formula	symmetry	functional	cell volume per atom [Å3/atom]	expt.
Ag1 Al1 Se2	#156	HSE06 hybrid DFT	21.4	Ag1 Al1 Se2 (I-42d): volume 23.83 Å³/atom (diffraction)
Co3 Mg4 Pt1 Sb4	#215	r2SCAN-L	18.8	-
Mg1 N1 Sc1 Y2	#123	DFT (PBEsol)	20.9	-
Cd2 Pb2 S3 Se1	#25	r2SCAN meta-GGA	31.1	-